1. V4PtZn (#123): HSE06 computed band gap 0.00 eV
2. Na2PdC2 (P-3m1), -2.4% uniaxial strain along [0001]: HSE06 computed band gap 1.50 eV [lab value: unstrained Na2PdC2 (P-3m1): smallest direct gap = 2.09 eV (powder, diffuse reflectance)]
3. YTi2Rh3 (#123), lattice fixed to that of YHf2Rh3: HISS+SOC computed band gap 0.00 eV
4. TiSi4TaC6 (#156), (10-10) biaxial strain, ε = +2.4%: HSE06 computed band gap 0.00 eV
5. Tl3TeBr (#12): HSEsol computed band gap 0.95 eV
6. Y2PdAg (P4/mmm): BEEF-vdW computed band gap 0.00 eV
7. L12 ZrRh3 (#221), (111) biaxial strain, ε = +2.4%: HSE06 computed band gap 0.00 eV
8. KCaCoH6 (#216): HSE06 computed band gap 4.37 eV
9. GeBi2Te4 (#166): DD-r2SCANH computed band gap 0.91 eV [lab value: band gap = 0.2 eV]
10. CdZn4SeTe4 (#160): HSE06 computed band gap 1.30 eV
11. MgAg2SnSe4 (#121): HSEsol computed band gap 0.92 eV
12. PbCd5S6 (#146): HSE06 computed band gap 1.81 eV
13. SnC (P42/mnm), +0.5% uniaxial strain along [001]: r2SCAN+D3(BJ)-ATM computed band gap 1.25 eV
14. Nb4Se3S (#187): HSE12s+SOC computed band gap 0.00 eV
15. Sc4Al3InO12 (#2): PBEsol computed band gap 4.54 eV
16. Li2RbPSe2S2 (#42): HSE06 computed band gap 2.95 eV
17. PdZn3N (#221): r2SCAN computed band gap 0.00 eV
18. LaY3Sb2Se2 (#6): HSE06 computed band gap 0.00 eV
19. Al2PSb (#160), at 2 GPa: B1WC computed band gap 1.03 eV
20. Cu3Au-type HfPt3: AM05+SOC computed band gap 0.00 eV
21. MoBr6 (#148), at 2 GPa: HSE06 computed band gap 0.57 eV
22. GaAlBP3 (P3m1), at 4 GPa: MS1 computed band gap 1.38 eV
23. TiGeO4 (I-4m2), on the lattice of TiSnO4: HSE06 computed band gap 3.82 eV
24. rocksalt tin telluride, uniaxial strain ∥ [110]: +1%: HSE06 computed band gap 0.25 eV [lab value: unstrained SnTe (NaCl type, Fm-3m): band gap = 0.3 eV]